Computed values

At the r²SCAN level, monoclinic ordered Sn0.5Si0.5HfO4 (C2/m, #12) shows an E_f of -3.05 eV per atom. According to rVV10, trigonal NiSbTe (P3m1, #156) (remark: without LO-TO splitting) has a maximum zone-center phonon frequency (no LO-TO splitting) of 204 cm⁻¹. At the HSEsol level, PdNiSn4 (P4/mmm) shows a min. optical phonon freq. at Γ (imag. as negative) of 76.82 cm⁻¹. At the optPBE-vdW level, Cd3Zn2Se4Te (Imm2) shows an E_f of -0.59 eV per atom. At the r2SCAN+D3(BJ) level, monoclinic BiInSb2Se2Te4 (Pm, #6) (remark: without LO-TO splitting) shows a maximum zone-center phonon frequency (no LO-TO splitting) of 179 cm⁻¹. According to r2SCAN+D3(BJ)-ATM, cubic BaLu2S4 (Fd-3m, #227) has a min. optical phonon freq. at Γ (imag. as negative) of 55.74 cm⁻¹, an average ε_∞ of 4.798, a static refractive index n(0) averaged over directions of 2.191 and a n_e − n_o of 0.000. In experiments on unstrained CdO (Fm-3m), the volume is 12.94 Å³/atom (diffraction). According to SCAN, cubic cadmium(II) oxide (Fm-3m, #225) (+2.4% biaxial strain parallel to (001)) has a mean atomic volume of 13.3 Å³/atom. According to r²SCAN, rhombohedral S2Sc3 (R-3m, #166) (+4.5% shear deformation between [11-20] and [0001]) has a min. optical phonon freq. at Γ (imag. as negative) of 121.3 cm⁻¹. According to PET-OMat-S (machine-learned potential), cubic AlNiRuSc (F-43m, #216) has a v_L (polycrystal) of 6.105 km/s, a polycrystalline shear wave velocity of 3.301 km/s and an elastic-constant Debye temperature T_D of 450.7 K. According to MS-B86bl, trigonal Hg3Se2Te (P3m1, #156) has a mean atomic volume of 31.8 Å³/atom. According to DFT-LDA, monoclinic AsI2PTe2 (Pm, #6) has a highest Γ-point phonon frequency of the simulation cell of 285.3 cm⁻¹ and a ΔE_mix vs. P3m1 TeAsI and P3m1 TePI of 2.567 meV/atom. At the SevenNet-l3i5 (machine-learned potential) level, tetragonal MgO2Sr (P4/nmm, #129) (remark: without LO-TO splitting) shows a maximum zone-center phonon frequency (no LO-TO splitting) of 594 cm⁻¹. At the MACE-MPA-0 (machine-learned potential) level, cubic IrNiW6 (Pm-3, #200) shows a mean atomic volume of 15.1 Å³/atom. At the GGA-PBEsol level, tetragonal FeTa5 (P4/mmm, #123) (biaxially strained by +2.4% in the (100) plane, cell otherwise fixed) (remark: without LO-TO splitting) shows a maximum zone-center phonon frequency (no LO-TO splitting) of 210 cm⁻¹. According to GGA-PBEsol, orthorhombic CoV2 (Fmmm, #69) has a min. optical phonon freq. at Γ (imag. as negative) of 162.2 cm⁻¹. At the rVV10 level, triclinic AsBrCl2 (P1, #1) (P = 4 GPa) shows a min. optical phonon freq. at Γ (imag. as negative) of 70.20 cm⁻¹.